Calculated properties

We ran DFT-PBEsol on ZrPt7 (Fm-3m) and found that its Voigt-Reuss-Hill Poisson ratio ν_VRH is 0.364, its aggregate compressional wave velocity VP is 4.351 km s⁻¹, its transverse acoustic velocity vT in polycrystalline form is 2.009 km s⁻¹ and its θD from the mean sound velocity is 270.2 K.
We ran CAM-B3LYP on ordered Cd0.6Hg0.4S (R3m, rhombohedral) (-3% uniaxial strain along [0001]) and found that its calculated lowest direct bandgap is 3.622 eV, its strain energy Es is 5.675 meV per atom and its applied uniaxial stress (σ > 0 for tension) is -2.296 GPa.
When Ba2Au2Sn (Immm, orthorhombic) (+3% biaxial strain in the (100) plane, other dimensions held) is calculated with MACE-MPA-0 (machine-learned potential) (remark: without LO-TO splitting), the highest-frequency Γ mode without LO–TO splitting is 73 cm⁻¹.
We ran DFT-PBEsol on Ti5Zr (P-62m, hexagonal) and found that its ΔEf is 0.02 eV atom⁻¹.
We ran DFT (r2SCAN) on Ca2AuO2Br (R-3m, rhombohedral) and found that its effective mass of electrons is 0.58 mₑ.
When ordered ScIn0.75Ga0.25O3 (P-1, triclinic) is calculated with DFT-PBEsol, the effective mass of electrons is 0.44 mₑ.
When AgAuSnO2 (C2/c, monoclinic) is calculated with DFT (r2SCAN), the effective mass of electrons is 0.45 mₑ.
We ran HISS on SrAuAs (P-6m2, hexagonal) (on the lattice of SrAuP) and found that its density of states within about 0.2 eV of the Fermi energy is 0.120 states/eV per atom.
We ran rMGGAC on ordered Hf0.5Zr0.5RhAs (R3m, rhombohedral) (remark: doubtful) and found that its effective mass of electrons is 0.43 mₑ.
When TlBiS2 (R-3m, rhombohedral) (at 2 GPa) is calculated with DFT (LDA), the atomic volume is 24.4 Å^3/atom. In the lab, TlBiS2 (R-3m) at ambient pressure shows a volume of 26.59 Å³/atom (295 K, diffraction).
When PtSeTe (P-3m1, trigonal) (-2.25% uniaxial strain along [1-100]) is calculated with BEEF-vdW, the atomic volume is 24.4 Å^3/atom.
When TaV2N3 (P4/mmm, tetragonal) (on the lattice of TaNb2N3) is calculated with hybrid DFT (HSE06), the density of states within about 0.2 eV of the Fermi energy is 0.297 states/eV per atom, the spin polarization ratio near the Fermi energy is 0.22 % and the largest atomic spin magnetic moment is 1.814 μB.
We ran DFT (r2SCAN) on BaLa2Zn2 (Cmmm, orthorhombic) and found that its min. optical phonon freq. at Γ (imag. as negative) is 16.35 cm⁻¹.
When Al3Ga2P3Se3 (Pmm2) is calculated with DFT (r2SCAN), the atomic volume is 22.5 Å^3/atom.
When Ti4PtAg (Cmmm) is calculated with DFT-PBEsol, the ΔEf is -0.37 eV atom⁻¹.
We ran optB88-vdW on ordered LiGaS0.5Te1.5 (C2, monoclinic) and found that its hole effective mass (harmonic mean over directions) is 0.395 mₑ.